Calculated properties

[evGW0@r2SCAN] rocksalt KBr (space group Fm3̄m), uniaxial [111] strain of +3%: theoretical direct gap Eg,dir = 7.682 eV; vs measured: unstrained KBr (Fm-3m): band gap = 7.4 eV
[hybrid DFT (HSE06)] C₇H₁₀Se₅ (space group P1): theoretical direct gap Eg,dir = 2.460 eV, hole eff. mass (directional harmonic avg.) = 1.857 m_e
[AM05] Sr2AlNbO6 (space group Fm-3m): theoretical direct gap Eg,dir = 3.004 eV
[mTASK] NaLiRaSnSe₄ (space group I4̄): theoretical direct gap Eg,dir = 3.300 eV
[hybrid DFT (HSE06)] Sc₄InY₂N₇ (space group R3̄m), external pressure of 4.5 GPa: theoretical direct gap Eg,dir = 1.979 eV
[DD-r2SCANH] Sr₂AgO₂Cl (space group R3̄m): theoretical direct gap Eg,dir = 5.464 eV, 50th-percentile optical transition energy = 10.53 eV
[hybrid DFT (HSE06)] Li₈SF₆ (space group R3̄): theoretical direct gap Eg,dir = 6.488 eV
[PBE0@PBE] AlB₅N₆ (space group P3m1): theoretical direct gap Eg,dir = 7.059 eV
[DFT (r2SCAN)] Pb₅SnSe₆ (space group P3̄m1), uniaxial [0001] strain of +1%: theoretical direct gap Eg,dir = 0.461 eV
[rVV10] C₄H₁₁NO₂Te (space group Pmn2₁), external pressure of 1.5 GPa: theoretical direct gap Eg,dir = 1.910 eV
[DFT (r2SCAN)] KNa4Cl5 (space group Immm): theoretical direct gap Eg,dir = 5.779 eV
[hybrid DFT (HSE06)] Rb4BeAsP (space group R3m), on the lattice of Cs4BeAsP: theoretical direct gap Eg,dir = 1.204 eV, hole eff. mass (directional harmonic avg.) = 2.156 m_e
[HSE06+D3] HfSn₂S₂Se₄ (space group Cm), uniaxial [010] strain of +1.6%: theoretical direct gap Eg,dir = 1.685 eV, strain energy Es = 2.472 meV per atom, applied uniaxial stress (σ > 0 for tension) = 1.698 GPa
[MS1] TlOBr (space group Pmmn): theoretical direct gap Eg,dir = 1.028 eV
[hybrid DFT (HSE06)] LiAuH₂S₂ (space group Pm), external pressure of 6 GPa: theoretical direct gap Eg,dir = 1.969 eV
[hybrid DFT (HSE06)] InNbP₂O₈ (space group C2/m): theoretical direct gap Eg,dir = 3.214 eV, 50th-percentile optical transition energy = 8.307 eV
[hybrid DFT (HSE06)] BaAl2ZrO6 (space group R32), on the lattice of BaAl2TiO6: theoretical direct gap Eg,dir = 4.541 eV, hole eff. mass (directional harmonic avg.) = 0.930 m_e
[GLLB-SC] Mg₄SSe₃ (space group Amm2), +2.4% isotropic strain within the (001) plane: theoretical direct gap Eg,dir = 4.888 eV
[GW (G0W0@r2SCAN)] MgZnGa₂Al₂O₈ (space group Imm2), -1.5% isotropic strain within the (001) plane: theoretical direct gap Eg,dir = 6.233 eV, 50th-percentile optical transition energy = 14.30 eV
[HISS] LaBi₂O₄Cl (space group P4/mmm), +1% isotropic strain within the (001) plane: theoretical direct gap Eg,dir = 3.115 eV, hole eff. mass (directional harmonic avg.) = 0.933 m_e, 50th-percentile optical transition energy = 7.985 eV; vs measured: unstrained LaBi2O4Cl (P21/c): band gap = 2.79 eV (powder, optical absorption edge)
[DFT (r2SCAN)] delafossite ScCuO₂ (space group R3̄m), +3% isotropic strain within the (112̄0) plane: theoretical direct gap Eg,dir = 2.476 eV; vs measured: unstrained ScCuO2 (3-layer polytype, R-3m): optical gap = 3.88 eV (powder, UV-vis absorption spectra)
[r2SCANh] RbLiSiF₆ (space group P312): theoretical direct gap Eg,dir = 9.069 eV
[HISS] GaIn3AlN5 (space group R3m), -2.25% uniaxial strain along [11-20]: theoretical direct gap Eg,dir = 1.781 eV
[TASK] Hf₂SnSSe₅ (space group P3m1): theoretical direct gap Eg,dir = 1.848 eV
[M08-SO] MgAg₂SiTe₄ (space group I4̄2m), uniaxial [110] strain of -0.5%: theoretical direct gap Eg,dir = 2.999 eV
[DFT (PBEsol)] CsIrS₂ (space group P6₃/mmc): theoretical direct gap Eg,dir = 1.276 eV
[HSEsol] C₂H₈MgN₂O₄S₂ (space group P2₁/c): theoretical direct gap Eg,dir = 5.415 eV
[hybrid DFT (HSE06)] Zn2AlNO2 (space group Cmc21): theoretical direct gap Eg,dir = 3.273 eV, hole eff. mass (directional harmonic avg.) = 1.012 m_e
[hybrid DFT (HSE06)] Zr₂SnS₃Se₃ (space group P3m1): theoretical direct gap Eg,dir = 1.729 eV
[HSE06+D3(BJ)] S (space group P2₁/c), external pressure of 2 GPa: theoretical direct gap Eg,dir = 3.234 eV
[non-SCC DFTB+LJ (tight binding)] C₂₀H₁₈ (space group C2): theoretical direct gap Eg,dir = 3.873 eV
[hybrid DFT (HSE06)] Rb2Ge2PAs (space group P3m1): theoretical direct gap Eg,dir = 0.970 eV